First-principles data

GGA-PBEsol gives cubic perovskite BaFeO3 a cell volume per atom of 11.8 A^3/atom. As measured, BaFeO3 (R3m) has a volume of 13.08 Å³/atom (293 K, diffraction).
PET-MAD-S 1.6 (machine-learned potential) gives Sc3GaC [Pm-3m] an E_form of -0.82 eV/atom.
PBE+D4 predicts that trigonal selenium [P3221] (-0.8% uniaxial strain along [11-20]) has a strain energy per atom of 0.141 meV per atom and an axial stress under uniaxial loading (tensile positive) of -0.194 GPa.
DFT-LDA gives germanium monoxide [P4/nmm] (at 0.5 GPa) a calculated direct gap Eg,dir of 1.627 eV.
HSE predicts that SbGaP2 [P3m1] has a calculated VBM–CBM gap of 0.00 eV.
DFT-LDA gives PbSi3C2Ge2 [P3m1] (at 2 GPa) a cell volume per atom of 15.4 A^3/atom.
MACE-MPA-0 (machine-learned potential) predicts that MgZnSn2Sb4 [I-4] has an incompressibility of 43 GPa.
GGA-PBE gives TiGeSi [C2/c] (+1% uniaxial strain along [001]) a cell volume per atom of 15.2 A^3/atom.
PBE+U gives Rb2V4O9 [P42/m] a calculated band gap on the k-point mesh, which may exceed the true gap (0 if below 0.1 eV) of 2.35 eV.
HSE predicts that beta-copper(I) chloride has a calculated direct gap Eg,dir of 2.488 eV. Measurements on CuCl (F-43m) find a band gap of 3.4 eV.
DFT-LDA predicts that LuAP [R3c] has an average electron effective mass of 0.38 m_e.
GGA-PBE gives a two-dimensional crystal of gallium phosphide an average nearest-neighbor distance ⟨dNN⟩ of 2.262 Å, a thickness d from the bottommost to the topmost atom of 0.000 Å, a cell length a of 3.919 Å and a mean Ga-site bond distance (CN = 3) of 2.262 Å.
PBE+D3(BJ) predicts that Bi6Te5Se [P3m1] (-3% biaxial strain in the (0001) plane, other dimensions held) (remark: doubtful: the k-points may have missed a band edge, or a crossing of bands) has a calculated direct gap Eg,dir of 0.173 eV.
GGA-PBEsol gives MnCo3 [P63/mmc] (remark: doubtful: the run may have ended in a false, metastable or unconverged electronic or spin state) a density of 9.636 g/cc, an average nearest-neighbor distance ⟨dNN⟩ of 2.398 Å, a cell length a of 4.866 Å, a unit cell dimension c of 3.895 Å and a shortest Co nearest-neighbor distance of 2.398 Å.
DFT-LDA predicts that Ba2TiRuO6 [P4/mmm] has a near-Fermi-level density of states (DOS, window half-width ≈ 0.2 eV) of 0.378 states/eV per atom and a maximum local spin moment of 0.000 μ_B.
LDA+SOC predicts that simple cubic bismuth has a near-Fermi-level density of states (DOS, window half-width ≈ 0.2 eV) of 0.568 states/eV per atom and a mean Fermi velocity ⟨vF⟩ of 12.49 10⁵ m/s.
r²SCAN gives KSnPBr2 [P-6m2] a cell volume per atom of 32.0 A^3/atom.
HSEsol predicts that Pb3HfTi2O9 [Cmmm] (at 2 GPa) has a calculated VBM–CBM gap of 3.22 eV.
r²SCAN predicts that KNa2AuO2 [I4mm] (remark: without LO-TO splitting) has a highest phonon wavenumber at q = 0 (without LO–TO splitting) of 586 cm-1.
PBEsol0 predicts that Sn2Ge2SSeTe2 [Pm] has a calculated direct gap Eg,dir of 1.193 eV.
r²SCAN gives TaMo3S6Se2 [Pm] (remark: doubtful) a near-Fermi-level density of states (DOS, window half-width ≈ 0.4 eV) of 0.238 states/eV per atom.
GGA-PBE predicts that WNb [Imma] has a cell volume per atom of 17.0 A^3/atom.
WC predicts that hafnium disilicide [Immm] has a near-Fermi-level density of states (DOS, window half-width ≈ 0.2 eV) of 0.564 states/eV per atom and a mean Fermi velocity ⟨vF⟩ of 5.763 10⁵ m/s.
GGA-PBE predicts that TiWO5 [Amm2] (+2.4% biaxial strain in the (010) plane, other dimensions held) (remark: doubtful) has a near-Fermi-level density of states (DOS, window half-width ≈ 0.2 eV) of 0.081 states/eV per atom.